First-principles data

| crystal | space group | system | experiment | functional | remark | result |
|---|---|---|---|---|---|---|
| indium monoselenide | - | 2D sheet, uniaxial Δa/a_0 = +4% at fixed transverse dimensions, with a the shortest lattice vector | - | CHGNet 0.3.0 (machine-learned potential) | - | strain energy per atom 2.501 meV atom⁻¹; uniaxial stress (tension positive) 0.364 N/m |
| CuSb2GaSe5 | No. 156 | - | - | r²SCAN+D3(BJ) | doubtful: it includes the strain energy of another functional's geometry | heat of formation -0.28 eV per atom |
| FeMn2CSn | No. 123 | +1.5% [100] uniaxial strain | - | PBE | - | volume 11.8 Å3/atom |
| Ca2HfRuO6 | P4/mmm | - | - | r2SCAN | doubtful: it includes the strain energy of another functional's geometry | heat of formation -2.68 eV per atom |
| Ta3VO10 (tantalum vanadium oxide) | No. 6 | (100) biaxial strain, ε = +1.5% | - | PBEsol | - | lattice constant a 3.856 Å; b-axis lattice constant 3.840 Å; c-axis length 12.88 Å; crystallographic density D_x 6.563 g/cc; mean NN distance 1.870 Å; distance from tantalum to the furthest atom in its first coordination sphere 2.293 Å |
| ordered InAs0.25Sb0.75 | No. 38 | - | - | PET-MAD-S 1.6 (machine-learned potential) | - | volume 33.3 Å3/atom |
| TaNbO4 | Cmmm | - | - | PBE | - | lowest zone-center optical phonon frequency (negative if imaginary) 102.7 1/cm |
| ordered Mg0.5Zn0.5O | No. 31 | - | - | WC | - | volume 12.5 Å3/atom |
| ordered Sb2S1.5Te1.5 | No. 12 | (001) biaxial strain, ε = +2% | - | PBE+D3(BJ) | - | volume 29.0 Å3/atom |
| Tl2CdSnTe4 (thallium cadmium tin telluride) | No. 121 | -1.5% [110] uniaxial strain | - | MS2 | doubtful | average electron effective mass 0.19 mₑ |
| orthorhombic nickel germanide | No. 62 | - | volume = 13.40 Å³/atom (diffraction) | PBEsol | - | volume 13.1 Å3/atom |
| LaLuAl2O6 | R3 | +1% biaxial strain in the (0001) plane | - | optB88-vdW | doubtful | hole effective mass (harmonic mean over directions) 0.996 mₑ |